Computed values

InTiSeBr₅ (P2/m, No. 10) by r2SCAN+rVV10 => magnetization M 0.00 μB/atom
LuPtTe (P4/nmm, No. 129) by r²SCAN => magnetization M 0.00 μB/atom
TaC on 1.8 nm HfO2 and 0.5 nm SiO2, cap plane with 1 Sc, oxygen plane with 3 N, contact plane with 4 Hf by our DFT code (PBE) => gate voltage at threshold 0.112 V, log₁₀ of the gate dielectric leakage -1.89 A/cm², channel charge density 11.1 10¹²/cm², metal gate EWF 4.31 eV, work of separation W_sep 7.64 J m-2
Rh₃Zn₂Ge(112̄0) slab (P3̄m1, No. 164) by RPBE => RPBE ΔE_ads(*H) -0.31 eV, CH₃ adsorption energy (RPBE) 0.94 eV, ΔE_H* − ΔE_CH₃* from RPBE -1.25 eV
BAs containing 10^19.75 Be atoms/cm³, grown at 900 °C and anion richness 1 (0 = anion-poor, 1 = anion-rich) by our DFT code (r2SCAN) (remark: an upper limit) => log10 of the compensating charge concentration in cm⁻³ 12
KCuMn₂O₆ (P3̄1m, No. 162) by r2SCAN+U (remark: the magnetic order is undecided) => magnetization M 0.40 μB/atom
Si: silicon with 1 As added and 3 Si removed, in charge state −1, structure 686f3c by our DFT code (PBEsol) => E − E_initial -0.32 eV
La2CrH6 (Fm-3m) by r²SCAN => density 5.47 g/cm^3, E_hull (compound itself excluded from the hull) 105 meV/atom, energy of cohesion 3.32 eV/atom
H/Ge₂Si₂/Br at −1.5% strain and a hole density of 2×10¹³ cm⁻² by VASP (PBE, rigid bands) => energy-gap Stark shift 103 meV
YbCuBi (P63mc), (11-22) surface by r2SCAN+rVV10 => surface energy 1.08 J m-2
TiMoO₂(PO₄)₂ (P4/n, No. 85) by r²SCAN => calculated smallest direct gap 2.45 eV
Sr4PCl5 (Immm) by r2SCAN+rVV10 => average volume per atom 29.8 Å^3/atom
Sr₂TmTaO₆ (P2₁/c, No. 14) by r²SCAN => density 7.47 g/cm^3, E_hull (compound itself excluded from the hull) -57 meV/atom
Au electrode on InP(110) with a spacer of MgSe 2 planes thick by our DFT code (r2SCAN) => electron barrier Φe 0.851 eV
F (CN = 3) in HfO₂ (t = 2 nm) on a SiO₂ IL (tIL = 1.1 nm, dipole = +0.2 V) by HSE06 => binding energy E_bind 0.000 eV
NiAs-type PtBi by r²SCAN => density 14.58 g/cm^3, E_hull (compound itself excluded from the hull) -54 meV/atom, energy of cohesion 4.26 eV/atom, total DOS at the Fermi energy 0.44 per eV per atom
SrNi₂(111) slab (Fd3̄m, No. 227), no spin by PBE => surface energy 0.64 J m-2
BN (P6̄m2, No. 187) by HSE06+D3 => calculated bandgap 5.70 eV [measured: optical gap = 6.04 eV (deep-UV cryogenic micro-photoluminescence of the exciton)]
gamma-GeSe by r2SCAN+rVV10 => formation enthalpy -0.24 eV/atom [measured: GeSe (Pnma): formation enthalpy = -50.3 kJ/mol (298.15 K, fluorine combustion calorimetry)]
GaN incorporating 12% AlN and 10^16.5 magnesium atoms per cm³, grown at 1000 °C with anion share 1 under a hydrogen pressure of 10^0 bar and subsequently heat-treated at 1000 °C by VASP (PBEsol with hybrid band edges) (remark: hydrogen from H2 or its compound with the anion, whichever gives it the lower chemical potential) => acceptor energy level 0.612 eV
HoCuSi (P6₃/mmc, No. 194) by r²SCAN => average volume per atom 18.2 Å^3/atom [measured: volume = 18.17 Å³/atom (diffraction)]
SrAgSF (P4/nmm, No. 129) by r²SCAN => magnetization M 0.00 μB/atom
YMo₂(331) slab (Fd3̄m, No. 227) by PBE => surface energy 1.88 J m-2
ZnSb₂O₆ (P4₂/mnm, No. 136) by r2SCAN+rVV10 => formation enthalpy -1.67 eV/atom